EAM (force field) predicts that TiTa (R-3m) has a ΔE relative to P-6m2 of 2.87 meV per atom.
AM05 predicts that strontium zirconium titanium oxide (Sr3Zr2TiO9) (Cmmm) has a harmonic average of the effective mass of holes over crystal directions of 1.394 m_0.
r²SCAN+SOC gives simple cubic Sn (remark: doubtful) a D(E) averaged from about 0.4 eV below to about 0.4 eV above EF of 0.480 states/eV per atom.
PBEsol predicts that A15 GaMo3 ((110)-plane biaxial strain: -1.2%) has a D(E) averaged from about 0.2 eV below to about 0.2 eV above EF of 0.436 states/eV per atom, an E(ε) − E(0) of 6.345 meV per atom and a mean in-plane stress σ∥ (positive = tensile) of -5.559 GPa.
PBE gives BP2N (Pmm2) a D(E) averaged from about 0.2 eV below to about 0.2 eV above EF of 0.202 states/eV per atom and an average vF of 6.281 10⁵ m/s.
PBEsol predicts that PbHgSeTe (R3m) has a calculated density of 9.218 g cm⁻³, an avg. NN distance rNN of 2.963 Å, a unit cell dimension a of 4.306 Å, a lattice parameter c of 20.68 Å and a ⟨d⟩ from the Hg site to its 6 NNs of 2.957 Å.
r2SCAN predicts that the Mo-Co-Al compound MoCo2Al (P4/mmm) (remark: doubtful: it relaxed to a cell whose proportions differ from the given one's by over 8%) has a bulk modulus B of 210 GPa.
GFN1-xTB (tight binding) gives B20 CoSi (P2_13) ((001)-plane biaxial strain: -1.5%) a frequency of the lowest Γ-point optical mode (negative values denote imaginary frequencies) of 163.8 cm-1.
MACE-MPA-0 (machine-learned potential) predicts that beta-AlLi (Fd-3m) (+2% equibiaxial strain in (111), other strain components zero) (remark: without LO-TO splitting) has a highest phonon wavenumber at q = 0 (without LO–TO splitting) of 355 cm-1.
r²SCAN+D3(BJ) gives simple cubic Si a D(E) averaged from about 0.2 eV below to about 0.2 eV above EF of 0.398 states/eV per atom and an average vF of 13.83 10⁵ m/s.
PBE predicts that CoNi3B2 (Fmm2) (+0.75% biaxial strain in the (001) plane) has a magnetization M of 0.2 μ_B/atom.
rVV10 predicts that tin iodide (SnI2) (R-3m) has a calculated density of 4.980 g cm⁻³, an avg. NN distance rNN of 3.234 Å, a unit cell dimension a of 4.533 Å, a lattice parameter c of 41.87 Å and a ⟨d⟩ from the Sn site to its 6 NNs of 3.234 Å. In experiments on SnI2 (monoclinic, C2/m), the density is 5285 kg/m³ (298 K).
GW (G0W0@PBE) predicts that B2NP (P-4m2) ((001)-plane biaxial strain: -1.6%) has a computed VBM–CBM gap of 1.2 eV.
PET-MAD-S 1.6+D3(BJ) (machine-learned potential) predicts that ordered Ge0.2Si0.8C (I-4) (uniaxial strain ∥ [110]: -1%) has a cell volume per atom of 10 A^3/atom.
LDA predicts that alpha-quartz GeO2 (P3221) has a cell volume per atom of 13 A^3/atom. In experiments on GeO2 (P3221), the volume is 13.54 Å³/atom (298 K, diffraction).
WC predicts that magnesium zinc sulfide (Mg5ZnS6) (C2/m) (uniaxial strain ∥ [100]: +1%) has a harmonic average of the effective mass of holes over crystal directions of 0.706 m_0, an E(ε) − E(0) of 0.692 meV per atom and a uniaxial tensile stress (negative in compression) of 1.249 GPa.
r²SCAN+SOC gives calcium bismuth niobium sulfide (Ca4BiNbS8) (C2/m) a computed VBM–CBM gap of 0.0 eV.
PBEsol predicts that Mg3Sb2 (P-3m1) (on the lattice of Mg3Bi2) has a c44 of 9.86 GPa, a Poisson's ratio (Hill) of 0.339, a polycrystalline longitudinal elastic wave velocity vl of 3.634 km/s, a transverse wave speed cT in a polycrystalline solid of 1.795 km/s and a Debye temperature from elastic wave velocities of 198.7 K. When unstrained Mg3Sb2 (P-3m1) is measured, the longitudinal speed of sound is 3.79 km/s, the transverse speed of sound is 1.984 km/s (polycrystal, resonant ultrasound spectroscopy) and the Debye temperature is 241 K (single crystal, calorimetric, T^3 term of low-temperature heat capacity).
SevenNet-0 (machine-learned potential) predicts that tantalum platinum sulfide (TaPtS4) (P2/m) (remark: doubtful: it includes the strain energy of another functional's geometry) has an E_form of -0.7 eV/atom.
PBE+U gives Cr4GeO7 (P6_3) a unit cell dimension a of 7.995 Å and a lattice parameter c of 4.981 Å.
SevenNet-0 (machine-learned potential) gives ReSTe (F-43m) (remark: without LO-TO splitting) a highest phonon wavenumber at q = 0 (without LO–TO splitting) of 393 cm-1.
LDA gives Hg2Se3TeZn2 (Pm) a cell volume per atom of 27 A^3/atom.
PET-OMAD-S (machine-learned potential) predicts that the Zn-Pb compound Zn5Pb (R32) has a frequency of the lowest Γ-point optical mode (negative values denote imaginary frequencies) of 16.17 cm-1.
MACE-MPA-0 (machine-learned potential) predicts that Ca3Zn2O5 (R-3m) (remark: without LO-TO splitting) has a highest phonon wavenumber at q = 0 (without LO–TO splitting) of 528 cm-1.
rSCAN gives SiGe (R3m) a harmonic average of the effective mass of holes over crystal directions of 0.192 m_0.
PBEsol predicts that indium gallium aluminum antimonide (In2GaAlSb4) (P3m1) ((0001)-plane biaxial strain: -1.2%) (remark: without LO-TO splitting) has a highest phonon wavenumber at q = 0 (without LO–TO splitting) of 310 cm-1.
PET-OMat-S (machine-learned potential) predicts that HfS2 (Fd-3m) has a frequency of the lowest Γ-point optical mode (negative values denote imaginary frequencies) of 44.11 cm-1.
PBE gives Co3GeSi2Ti3 (P-6) a magnetization M of 0.0 μ_B/atom.
PET-OMat-S (machine-learned potential) gives the Pd-Co compound Pd2Co3 (R-3m) a frequency of the lowest Γ-point optical mode (negative values denote imaginary frequencies) of 65.29 cm-1.
bond-order (force field) gives ordered CdSe0.5Te0.5 (R3m) a cell volume per atom of 31 A^3/atom.
RPBE predicts that ordered Hf0.125Ti0.875Si (Pm) has a D(E) averaged from about 0.4 eV below to about 0.4 eV above EF of 0.403 states/eV per atom.
HSE06@PBE predicts that CdZn3SO3 (Pm) (+1.5% biaxial strain in the (001) plane) has a computed minimum direct energy gap of 1.512 eV.